Calculated properties

r2SCAN gives a Tm<sub>3</sub>Pd<sub>3</sub>Ga<sub>8</sub>(121) slab [Immm] a surface energy of 1.4 J/m2.
r2SCAN gives a ScZrCoAl<sub>3</sub>(10-10) slab [P-3m1] a surface energy of 1.7 J/m2.
HSE06 gives NdTaO<sub>4</sub> (neodymium tantalate) [P2<sub>1</sub>/c] a volume of 13 Å³/atom. In the lab, NdTaO4 (C2/c) shows a volume of 13.12 Å³/atom (diffraction).
r²SCAN+D4 gives Ga<sub>2</sub>GeS<sub>2</sub> [P-3m1] a density of 4.18 g/cm³ and an energy above competing phases of 42 meV/atom.